We ran HSE06@PBE on trigonal In4Se3S (P3m1, no. 156) and found that its computed lowest direct bandgap is 1.014 eV.
We ran GLLB-SC on Ge2SSe (Pmn21) (-1% biaxial strain in the (010) plane) and found that its computed lowest direct bandgap is 1.469 eV. Measurements on unstrained Ge2SSe (alloy, Pnma) find a smallest direct gap of 1.38 eV (polarised absorption and photoreflectance).
When rhombohedral AlScN2 (R-3m, no. 166) (on the lattice of InAlN2) is calculated with r²SCAN, the computed lowest direct bandgap is 3.017 eV.
We ran PBE0@PBE on orthorhombic BiY3O4Se2 (Amm2, no. 38) (+0.5% biaxial strain in the (010) plane) and found that its computed lowest direct bandgap is 3.719 eV.
When monoclinic ScY2BN4 (Cm, no. 8) (on the lattice of Y2AlBN4) is calculated with revPBE, the computed lowest direct bandgap is 2.057 eV.
We ran PBEsol+D3(BJ) on trigonal Ga4Te2SeS (P3m1, no. 156) and found that its computed lowest direct bandgap is 0.434 eV.
When α-LaB3O6 (-1.2% biaxial strain in the (001) plane) is calculated with HSE06@PBE, the computed lowest direct bandgap is 8.049 eV.
We ran LDA on orthorhombic SnPbO2 (Pma2, no. 28) (+2% biaxial strain in the (001) plane) (remark: doubtful: the k-points may have missed a band edge, or a crossing of bands) and found that its computed lowest direct bandgap is 1.887 eV.
When orthorhombic Cd7S3Se2Te2 (Imm2, no. 44) is calculated with PBEsol+D3(BJ), the computed lowest direct bandgap is 0.228 eV.
When orthorhombic SnGeSi2O8 (Imm2, no. 44) (+2% biaxial strain in the (010) plane) is calculated with HSE06, the computed lowest direct bandgap is 3.957 eV.
We ran HSE03 on fluorite CaF2 and found that its computed lowest direct bandgap is 9.504 eV. Measurements on it find a smallest direct gap of 12.1 eV (far-UV reflectance).
When rhombohedral GaIn2Sc2N5 (R3m, no. 160) is calculated with revPBE, the computed lowest direct bandgap is 1.538 eV.
When orthorhombic MoWO6 (Imma, no. 74) is calculated with PBE0@PBE, the computed lowest direct bandgap is 2.389 eV.
When orthorhombic ZrSnSr2O6 (Amm2, no. 38) (at 2 GPa) is calculated with PBE, the computed lowest direct bandgap is 2.864 eV.
When sphalerite (ZnS) (+0.8% uniaxial strain along [111]) is calculated with HSE06, the computed lowest direct bandgap is 3.119 eV. In the lab, unstrained ZnS (β, F-43m) shows a band gap of 3.54 eV (300 K).
When W4S5Se3 (Pm) (+2% biaxial strain in the (001) plane) is calculated with SCAN, the computed lowest direct bandgap is 1.253 eV.
When tetragonal TiSnBa2O6 (P4/mmm, no. 123) is calculated with PBEsol, the computed lowest direct bandgap is 2.065 eV.
When InAlO3 (R32) (-3% biaxial strain in the (0001) plane) is calculated with HSE06@PBE, the computed lowest direct bandgap is 4.808 eV.
We ran HSE06 on trigonal CuLi2Br3 (P-3m1, no. 164) and found that its computed lowest direct bandgap is 3.879 eV.
We ran HSE06@PBE on rhombohedral AsSbSeTe2 (R3m, no. 160) (remark: doubtful: the step to a band edge, which was taken from another method's bands, may not hold here) and found that its computed lowest direct bandgap is 0.255 eV.
We ran PBE on Mg2TiSn3O10 (Cm) and found that its computed lowest direct bandgap is 2.975 eV.
When orthorhombic MgF2 (Imma, no. 74) (started as C2/m) is calculated with HSE06@PBE, the computed lowest direct bandgap is 8.635 eV. Measurements on MgF2 (P42/mnm) find a band gap of 12.0 eV.
When hexagonal PbSi2C3 (P63mc, no. 186) is calculated with LDA, the computed lowest direct bandgap is 1.117 eV.
When trigonal AlGaN2 (P3m1, no. 156) (-1% biaxial strain in the (0001) plane) is calculated with HSE06@PBE, the computed lowest direct bandgap is 3.904 eV.